Q: What does HSE06 give for Ag$_{2}$NiF$_{8}$ (P2$_{1}$/c)?
A: The magnitude of the largest Ni magnetic moment within atomic spheres is 1.74 Bohr magnetons.

Q: What does HSE06 give for GaTi2Te4 (C2/m)?
A: The magnitude of the largest Ti magnetic moment within atomic spheres is 0.80 Bohr magnetons.

Task: estimate the HSE06 result for Mn3WO6 (R3).
Answer: magnitude of the largest Mn magnetic moment within atomic spheres 4.21 Bohr magnetons
Experimentally, Mn3WO6 (R3) has an ordered moment of 4.4 μB (Ni3TeO6-type, for Mn, 5 K, neutron powder diffraction).

Q: What does HSE06 give for Au3(AsF6)2F6 (P21/c)?
A: The magnitude of the largest Au magnetic moment within atomic spheres is 0.61 Bohr magnetons.

Q: What does HSE06 give for LuVO$_{3}$ perovskite?
A: The magnitude of the largest V magnetic moment within atomic spheres is 1.52 Bohr magnetons.
In the lab, LuVO3 (Pnma) shows an ordered moment of 1.2 μB (single crystal, for V, single-crystal neutron diffraction and spherical neutron polarimetry).

Task: estimate the HSE06 result for OsO2Br2 (I4/mmm).
Answer: magnitude of the largest Os magnetic moment within atomic spheres 0.65 Bohr magnetons and magnitude of the largest Br magnetic moment within atomic spheres 0.15 Bohr magnetons

Q: What does HSE06 give for Na3MnIn3Cl8 (R-3m)?
A: The magnitude of the largest Mn magnetic moment within atomic spheres is 4.52 Bohr magnetons.

Q: What does HSE06 give for YCoB$_{5}$O$_{10}$ (P2$_{1}$/c)?
A: The magnitude of the largest Co magnetic moment within atomic spheres is 2.63 Bohr magnetons.

Q: What does HSE06 give for BiCuF$_{5}$ (C2/c)?
A: The magnitude of the largest Cu magnetic moment within atomic spheres is 0.82 Bohr magnetons.

Task: estimate the HSE06 result for Ba$_{3}$FeO$_{4}$ (R-3c).
Answer: magnitude of the largest Fe magnetic moment within atomic spheres 3.21 Bohr magnetons and magnitude of the largest O magnetic moment within atomic spheres 0.13 Bohr magnetons

Q: What does HSE06 give for Cu$_{17}$Mg$_{7}$O$_{24}$ (Pmm2)?
A: The magnitude of the largest Cu magnetic moment within atomic spheres is 0.76 Bohr magnetons and the magnitude of the largest O magnetic moment within atomic spheres is 0.18 Bohr magnetons.

Q: What does HSE06 give for TlAgBiCl$_{6}$ (C2)?
A: The magnitude of the largest Ag magnetic moment within atomic spheres is 0.38 Bohr magnetons and the magnitude of the largest Cl magnetic moment within atomic spheres is 0.12 Bohr magnetons.

Q: What does HSE06 give for cubic NaHg2UCl6 (Fm-3m, cubic)?
A: The magnitude of the largest U magnetic moment within atomic spheres is 1.07 Bohr magnetons.

Q: What does HSE06 give for Li5Fe2(CO3)2(PO4)2 (P1)?
A: The magnitude of the largest Fe magnetic moment within atomic spheres is 4.04 Bohr magnetons.

Q: What does HSE06 give for Li$_{4}$FeO$_{4}$ (P-1)?
A: The magnitude of the largest Fe magnetic moment within atomic spheres is 3.06 Bohr magnetons and the magnitude of the largest O magnetic moment within atomic spheres is 0.17 Bohr magnetons.

Task: estimate the HSE06 result for Cs5PaO6 (C2/m).
Answer: magnitude of the largest O magnetic moment within atomic spheres 0.35 Bohr magnetons and magnitude of the largest Pa magnetic moment within atomic spheres 0.17 Bohr magnetons

Task: estimate the HSE06 result for Rb$_{2}$HgMnCl$_{6}$ (Fm-3m).
Answer: magnitude of the largest Mn magnetic moment within atomic spheres 4.44 Bohr magnetons

Q: What does HSE06 give for Na$_{2}$LiCeBr$_{6}$ (P2$_{1}$/c)?
A: The magnitude of the largest Ce magnetic moment within atomic spheres is 0.99 Bohr magnetons.

Q: What does HSE06 give for BiCr2WO8 (Cmmm)?
A: The magnitude of the largest Cr magnetic moment within atomic spheres is 2.45 Bohr magnetons.

Q: What does HSE06 give for SrCu(CO3)2 (P-1)?
A: The magnitude of the largest Cu magnetic moment within atomic spheres is 0.77 Bohr magnetons.

Q: What does HSE06 give for Li$_{3}$MnAl$_{2}$O$_{6}$ (P-1)?
A: The magnitude of the largest Mn magnetic moment within atomic spheres is 3.25 Bohr magnetons.

Task: estimate the HSE06 result for FePa$_{6}$Cl$_{15}$ (I4/mmm).
Answer: magnitude of the largest Fe magnetic moment within atomic spheres 1.32 Bohr magnetons and magnitude of the largest Pa magnetic moment within atomic spheres 1.04 Bohr magnetons

Task: estimate the HSE06 result for K2CeYO4 (P2/m).
Answer: magnitude of the largest Ce magnetic moment within atomic spheres 0.93 Bohr magnetons

Task: estimate the HSE06 result for CaCuNiF$_{6}$ (P4$_{2}$nm).
Answer: magnitude of the largest Ni magnetic moment within atomic spheres 1.75 Bohr magnetons and magnitude of the largest Cu magnetic moment within atomic spheres 0.84 Bohr magnetons